{"compound": "cubic perovskite GeI3Na", "method": "r2SCAN meta-GGA", "volume [Å³ per atom]": 39.9}
{"compound": "CuRh", "space_group": "#194", "method": "DFT (PBE)", "volume [Å³ per atom]": 13.3}
{"compound": "Cu2ScAlO4", "space_group": "P-3m1", "method": "DFT (PBE)", "volume [Å³ per atom]": 11.6}
{"compound": "O3TiY", "space_group": "#194", "lab value": "O3TiY (Pnma): volume 11.55 Å³/atom (293 K, diffraction)", "method": "DFT (PBEsol)", "volume [Å³ per atom]": 12.5}
{"compound": "MoSi6W2", "space_group": "#21", "system": "uniaxially strained by +2.4% along [100]", "method": "PET-OMAD-S (machine-learned potential)", "volume [Å³ per atom]": 13.5}
{"compound": "Au3CuSn4", "space_group": "P-3m1", "method": "DFT (PBEsol)", "volume [Å³ per atom]": 21.4}
{"compound": "PtSe4W", "space_group": "#31", "method": "rev-vdW-DF2", "volume [Å³ per atom]": 21.3}
{"compound": "NbReS2Se2", "space_group": "#156", "method": "DFT-LDA", "volume [Å³ per atom]": 18.8}
{"compound": "O2Sc2Te", "space_group": "#139", "method": "DFT (PBE)", "volume [Å³ per atom]": 16.5}
{"compound": "Ag2Si2Sr", "space_group": "#139", "lab value": "volume 20.11 Å³/atom (diffraction)", "method": "DFT (PBEsol)", "volume [Å³ per atom]": 19.5}
{"compound": "CN8Si5", "space_group": "#166", "method": "DFT (PBE)", "volume [Å³ per atom]": 8.1}
{"compound": "Br2MoP2V", "space_group": "#187", "method": "DFT-LDA", "volume [Å³ per atom]": 20.0}